Computed values

## half-Heusler YPdBi
GGA-PBEsol results
mass per unit volume: 9.230 g/cc
mean NN distance: 2.869 Å
unit cell dimension a: 6.626 Å
average distance from the Pd site to its 8 nearest neighbors: 2.869 Å
expt.: a = 6.64 Å